Calculated properties

According to AM05, Pt1 Ru1 [P6̄m2] (external pressure of 6 GPa) has a volume of 14 Å^3/atom. According to rVV10, Ge1 Hf1 O8 Ti2 [Pmm2] (-3% biaxial (001) strain at constant perpendicular cell length) has a calculated direct gap E_g,dir of 2.332 eV. According to PBEsol, O8 Si3 Sn1 [C2] (+1.5% equibiaxial strain in (001)) has a strain energy of 0.253 meV/atom and a mean in-plane stress σ_∥ (positive = tensile) of 0.443 GPa. At the MACE-MPA-0 (machine-learned potential) level, Fe9 Ni1 Pd2 [P4/mmm] shows a bulk modulus B_0 of 178 GPa. According to r²SCAN+rVV10, rock-salt NbC [Fm3̄m] has a bulk modulus B_0 of 315 GPa. Experiment gives it a bulk modulus of 311 GPa (NaCl type). According to PBE0, melilite-type La₂Si₃N₄O₃ has a calculated energy gap of 4.8 eV. According to Stillinger-Weber (force field), Cd1 S2 Zn1 [P3m1] (+3% equibiaxial strain in (0001)) has a strain energy of 18.58 meV/atom and a mean in-plane stress σ_∥ (positive = tensile) of 4.342 GPa. According to PET-MAD-S 1.6 (machine-learned potential), MgO [Fm-3m] has a volume of 9 Å^3/atom. Experiment gives MgO (Fm-3m) a volume of 9.35 Å³/atom (300 K, diffraction). According to PBEsol, rorisite (CaFCl) has a ΔE_f of -3.2 eV per atom. According to PBE, Co4 Sc1 Si1 [P6̄m2] has a density of electronic states g(E) within roughly 0.2 eV on either side of the Fermi level of 1.157 states/eV per atom, a near-E_F spin polarization of -59.79 % and a largest local spin magnetic moment μ_spin of 1.410 Bohr magnetons. According to PET-OMat-S (machine-learned potential), As4 Ga2 In3 P1 [R3m] has a volume of 27 Å^3/atom. At the rev-vdW-DF2 level, Mn2 Se1 Te1 [P6̄m2] (remark: doubtful: it includes the strain energy of another functional's geometry) shows a ΔE_f of -0.2 eV per atom. At the HSE06@PBE level, a sheet of InTe shows an electron affinity (EA) of 3.5 eV. At the r²SCAN+SOC level, Au1 Cl6 Cs2 Sb1 [P4/mmm] shows a calculated energy gap of 0.0 eV. According to PBE, columbite TiO₂ has a harmonic mean of the directional hole effective masses of 1.539 m0. Measurements on TiO2 (anatase, I41/amd) find a hole mass of 0.8 m_e. At the r²SCAN level, Mo1 Ta1 [Cmmm] shows a density of electronic states g(E) within roughly 0.2 eV on either side of the Fermi level of 0.714 states/eV per atom and a mean Fermi velocity ⟨v_F⟩ of 6.600 10⁵ m/s. At the optB88-vdW level, Hf2 S5 Se3 Sn2 [Cm] (+1.5% [010]/[100] shear strain) shows a strain energy of 0.519 meV/atom and a shear stress of 0.453 GPa. At the PBE level, In2 Mn21 P6 [Fm3̄m] shows a volume of 12 Å^3/atom. At the MACE-MPA-0 (machine-learned potential) level, zinc-blende ZnSe [F-43m] shows an isotropic shear modulus μ (Hill approximation) of 26.41 GPa, an isotropic Young's modulus in the Voigt–Reuss–Hill (VRH) scheme of 68.74 GPa, an elastic modulus C11 of 78.51 GPa, an elastic modulus C12 of 47.25 GPa and an elastic modulus C44 of 37.53 GPa. Experiment gives it a shear modulus of 29.1 GPa, a Young's modulus of 69 GPa, a C11 of 81 GPa (cubic, 293 K), a C12 of 50.6 GPa (295 K, ultrasonic pulse echo) and a C44 of 44.1 GPa (298 K). According to PBE, Br3 Cl3 Cs2 Pb2 [P4̄m2] (+3% equibiaxial strain in (001)) has a volume of 43 Å^3/atom. At the MACE-MPA-0 (machine-learned potential) level, Co2 Cu1 Nb1 [P3m1] shows a volume of 13 Å^3/atom. At the SevenNet-l3i5 (machine-learned potential) level, HfZr [Pm-3m] shows a relative energy E_rel vs. the CuPt-type polymorph of 69.26 meV/atom. According to PBE, O5 Ta1 V1 [I4mm] has a ΔE_f of -2.4 eV per atom. At the GFN1-xTB (tight binding) level, C1 Si1 [Imm2] shows a volume of 12 Å^3/atom. Measurements on C1 Si1 (27-layer polytype, R3m) find a volume of 10.34 Å³/atom (diffraction).